Simulation summary

Calculations on Ba3 H8 Ni2 Sr1 in Amm2 with PET-OMat-S (machine-learned potential) yield a formation energy of -0.36 eV/atom.
Calculations on the (010) surface of Ca3Mg2In3 in Immm (7.4 Å film) with DFT (LDA) (remark: doubtful: it includes the strain energy of another functional's geometry) yield a surface energy per unit area of 0.85 J/m2.
With DD-r²SCANH, we obtain for a neutral F vacancy in CsAgZrF6 in P312 (54-atom cell) a computed HOMO-LUMO gap of 4.572 eV, a net spin magnetic moment per cell of 1 μB and a maximum spin magnetic moment on a single atom of 0.127 μB.
With PET-OMat-S (machine-learned potential), we obtain for a neutral Y-on-Al antisite in Y3CuGa2Al3 in P31m (27-atom cell, from the pure elements) a defect formation energy of 1.64 eV.
Calculations on Ga1 Ni1 Ru2 Sc4 in R-3m with hybrid DFT (HSE06) yield a DOS within ~0.4 eV of E_F of 0.379 states/eV per atom.
Calculations on a (110)-oriented surface of Hf5 Nb1 Rh4 in P4/mmm (7.0 Å slab) with DFT (PBEsol) (remark: doubtful) yield a DOS within ~0.2 eV of E_F of 0.915 states/eV per atom.
With DFT (PBEsol), we obtain for a (100)-oriented surface of Al2 Ge1 Mg1 N4 in I-42m (11.3 Å slab) a surface energy per unit area of 3.60 J/m2.
With hybrid DFT (HSE06), we obtain for a (010)-oriented surface of F1 La1 O3 Se1 in P2_1/m (7.4 Å slab) (remark: doubtful: the cells may differ in a second way, such as a distortion that only some of them made, so their differences needn't come from the stated change) a VBM depth below vacuum of 7.37 eV.
With DFT (r2SCAN), we obtain for Ca5 O6 Sr1 in C2/m (remark: doubtful) an average electron effective mass of 0.56 m0.
Calculations on In incorporated on the vanadium sublattice in Lu1 O4 V1 in C2/c (1 of 4 replaced) with vdW-DF2 yield a net spin magnetic moment per cell of 2 μB and a maximum spin magnetic moment on a single atom of 0.494 μB.
Calculations on the (110) surface of Sc3Au2Cu in P4/mmm (4.7 Å film) with hybrid DFT (HSE06) yield a computed E_g of 0.00 eV.
With hybrid DFT (HSE06), we obtain for Ge4 Si5 Sn3 in Pm a computed width of the largest electronic gap close to E_F of 0.392 eV and a computed HOMO-LUMO gap of 0.392 eV.
With DFT (r2SCAN), we obtain for a (010)-oriented surface of ordered Cd0.2Hg0.8S in Cm (8.3 Å slab) an electron affinity (EA) of 4.72 eV.
With HSE06+D3(BJ), we obtain for Se incorporated on the I sublattice (site 3 of 6) in I2 Mg1 in P3m1 (1 of 24 replaced) (remark: doubtful: it includes the strain energy of another functional's geometry) a substitutional energy of 2.14 eV.
Calculations on AlB2-type VB2 in P6/mmm with DFT (r2SCAN) yield a volume of 7.8 Å³/atom. Measurements on it find a volume of 7.93 Å³/atom (295 K, diffraction).
With DFT (LDA), we obtain for Sb incorporated on the S sublattice (next to 1 Pt and 2 Zr) in Pt2 S2 Se4 Zr1 in Cm (dopant: Sb, 8.33%) (remark: doubtful) a net spin magnetic moment per cell of 0.004 μB and a maximum spin magnetic moment on a single atom of 0.002 μB.
With DFT (r2SCAN), we obtain for a neutral Mn vacancy in KMnCl3 in P-1 (30-atom cell) a mean radial displacement of the defect's first coordination shell (positive outward) of 0.321 Å and a maximum host-atom displacement Δr_max of 2.481 Å.
Calculations on a neutral Se antisite on the Ag site in Ag1 Ga2 Li1 Se4 in I-4 (32-atom simulation cell) with mTASK yield a net spin magnetic moment per cell of 1 μB and a maximum spin magnetic moment on a single atom of 0.431 μB.
Calculations on the (10-10) surface of Ca4RhAg3 in R-3m (4.4 Å film) with DFT (LDA) (remark: doubtful) yield a DOS within ~0.2 eV of E_F of 0.536 states/eV per atom.
With DFT (PBEsol), we obtain for Ta incorporated on the Np sublattice (next to 4 O and 2 S) in Np4 O3 S1 in Pm-3m (dopant: Ta, 25%) (remark: doubtful) a DOS within ~0.4 eV of E_F of 1.748 states/eV per atom and a DOS spin polarization near E_F of 67.82 %.
With MACE-MPA-0 (machine-learned potential), we obtain for a (010)-oriented surface of Al2 Ir2 Ni1 Zn1 Zr3 in Amm2 (12.2 Å slab) a surface energy per unit area of 1.99 J/m2.
Calculations on Sr2Sc2Ag2TeSe5 in Cm with hybrid DFT (HSE06) (remark: doubtful: it includes the strain energy of another functional's geometry) yield a mixing energy relative to SrScAgTe3 and SrScAgSe3 in the Cmcm structure of -3.686 meV atom⁻¹.
Calculations on Ga substituting for Zn in Cs2ZnPo2 in C2/c (1 in 6) with optB86b-vdW yield a net spin magnetic moment per cell of 0.928 μB and a maximum spin magnetic moment on a single atom of 0.155 μB.
With SOGGA, we obtain for a (11-20)-oriented surface of Br6 K3 La1 in R-3 (12.4 Å slab) (remark: doubtful: it includes the strain energy of another functional's geometry) a surface energy per unit area of 0.21 J/m2.